Computed values

PBEsol run on K2TaNbO6 (Pm, monoclinic) finished: computed band-gap energy = 1.95 eV [lab value: KTa0.5Nb0.5O3 (alloy): band gap = 3.6 eV]
HSE06 run on CdMgS2 (P-6m2) finished: computed band-gap energy = 1.94 eV
PBE run on LaNbO4 (P-4m2) finished: computed band-gap energy = 1.32 eV [lab value: LaNbO4 (monoclinic fergusonite, C2/c): band gap = 4.35 eV (powder, UV-vis diffuse reflectance)]
PBEsol run on ordered AlP0.75Sb0.25 (Cm, monoclinic), +3.6% shear strain between [010] and [001] finished: computed band-gap energy = 0.47 eV